DFT results

[PET-OMat-S (machine-learned potential)] HfCoCu2Se4 (I-42m): mean atomic volume = 22.9 Å^3/atom
[MACE-MPA-0 (machine-learned potential)] Ta3As4 (I4/mmm): E_f = -0.38 eV per atom
[DFT (PBEsol)] ZnMg3S4 (P-43m): E_f = -1.13 eV per atom
[DFT (PBEsol)] ScInN2 (Pmc2_1), at the lattice parameters of InGaN2: transverse sound velocity vt of the polycrystalline aggregate = 2.290 km s⁻¹, Debye temperature from elastic constants = 327.2 K
[PET-MAD-S 1.6 (machine-learned potential)] Cu2WTi3 (P4/mmm): C44 = 62.08 GPa, ν_VRH = 0.375, longitudinal acoustic velocity (polycrystalline average) = 4.664 km s⁻¹, transverse sound velocity vt of the polycrystalline aggregate = 2.087 km s⁻¹, Debye temperature from elastic constants = 285.2 K
[SCC-DFTB+LJ (tight binding)] C22H12S2 (P2_1), under an applied pressure of 6 GPa: electron effective mass = 4.09 m0
[r2SCAN meta-GGA] Ni2B3 (P6_3/mmc): C33 = 447.4 GPa, C44 = 165.6 GPa, ν_VRH = 0.319, longitudinal acoustic velocity (polycrystalline average) = 7.908 km s⁻¹, transverse sound velocity vt of the polycrystalline aggregate = 4.078 km s⁻¹, Debye temperature from elastic constants = 671.7 K
[DFT (PBEsol)] Al6ScCa (P4/mmm), -1.5% (001) biaxial strain: average DOS within approximately ±0.2 eV of the Fermi level = 0.346 states/eV per atom, E_strain = 5.006 meV/atom, mean in-plane stress (negative in compression) = -2.884 GPa
[vdW-DF2] Ga2STe2 (R-3m): mean atomic volume = 29.4 Å^3/atom
[BEEF-vdW] Fe2ZnAl (I4/mmm), spins alternating (110) planes: total magnetic moment per atom = 0.14 μ_B/atom
[AM05] Cu2NbMg (Fm-3m): calculated band gap = 0.00 eV
[SCAN+rVV10] ZrSn3Se8 (P-3m1), +1.12% shear strain between [11-20] and [0001]: calculated band gap = 0.35 eV
[DFT (PBEsol)] TiMo2N (P6_3/mmc): mean atomic volume = 13.4 Å^3/atom
[r2SCAN meta-GGA] V2NbTiN4 (P4/mmm), +2% (110) biaxial strain: unit-cell edge length a = 3.010 angstrom, lattice constant c = 8.617 angstrom, ρ_calc = 6.355 g/cm3, mean nearest-neighbor separation = 2.097 angstrom, minimum distance from Ti to its nearest neighbors = 2.097 angstrom, longest center-to-vertex distance in the Ti coordination polyhedron = 2.160 angstrom
[GLLB-SC] high-pressure delta-V2O5: hole effective mass mh* harmonically averaged over directions = 2.071 m0
[PBE0] Cs3RbOI2 (Immm), +2% biaxial strain in the (001) plane, other dimensions held: calculated band gap = 2.73 eV
[HSEsol] Co3GeO4 (I-42m): total magnetic moment per atom = 0.92 μ_B/atom
[DFT-LDA] Cs3ClBr2 (P-3m1) (remark: doubtful): hole effective mass mh* harmonically averaged over directions = 1.783 m0
[WC] SnCd3Se3Te (Amm2), at the lattice parameters of Pb3SnSe3Te: average DOS within approximately ±0.2 eV of the Fermi level = 0.123 states/eV per atom
[HSE06 hybrid DFT] IrMo2O6 (P-3m1) (remark: not the ground state): E_f = -1.28 eV per atom
[PBEsol0] O1-NiO2 (P-3m1), +1.6% uniaxial strain along [1-100], other dimensions held: calculated band gap = 3.33 eV
[GW (G0W0 from r2SCAN)] Mo2S2SeTe, two-dimensional (2D) nanosheet, +2.4% equibiaxial in-plane strain: absorbed-to-incident intensity ratio I_abs/I0 at 589 nm (free-standing film) = 5.314 %, absorbed-to-incident intensity ratio I_abs/I0 at 193 nm (free-standing film) = 15.17 %
[DFT (PBEsol)] IrAsTe (Pca2_1), uniaxial strain ε = -1.5% along [010]: electron effective mass = 0.64 m0
[HSE12] Mg5TiZr4 (P4/mmm), +1% (001) biaxial strain: calculated band gap = 0.00 eV
[r2SCAN meta-GGA] Hf2WC2N (Imm2): average DOS within approximately ±0.2 eV of the Fermi level = 0.298 states/eV per atom
[HSEsol] Pt2PdTeSe5 (Cm) (remark: doubtful): average DOS within approximately ±0.2 eV of the Fermi level = 0.155 states/eV per atom
[DFT (PBEsol)] CoCr3 (Pm-3n), uniaxial strain ε = +1.6% along [001]: average DOS within approximately ±0.2 eV of the Fermi level = 1.446 states/eV per atom, spin polarisation of the electronic states near the Fermi level = -9.37 %, largest on-site spin moment = 0.694 μ_B, magnetocrystalline anisotropy energy (positive for an easy axis) = -0.006 meV/atom, K_MCA (> 0 for an easy axis) = -0.090 MJ/m³, μ_orb of the most magnetic element = 0.036 μ_B
[r2SCAN meta-GGA] NbO (Pm-3m), +1.5% uniaxial strain along [111]: mean atomic volume = 12.6 Å^3/atom [expt.: unstrained NbO (Pm-3m): volume = 12.44 Å³/atom (diffraction)]
[EAM (force field)] Au2Cu2AgCo3 (R3m): mean atomic volume = 13.4 Å^3/atom
[PBEsol+D3(BJ)+U] Cu3LaO4 (Pm-3n): average DOS within approximately ±0.4 eV of the Fermi level = 0.380 states/eV per atom
[DFT-LDA] Cu2InAlO4 (P2/m): electron effective mass = 0.56 m0
[r2SCAN+D3(BJ)] Nb2WS6 (P-6m2), under an applied pressure of 2 GPa: average DOS within approximately ±0.2 eV of the Fermi level = 0.555 states/eV per atom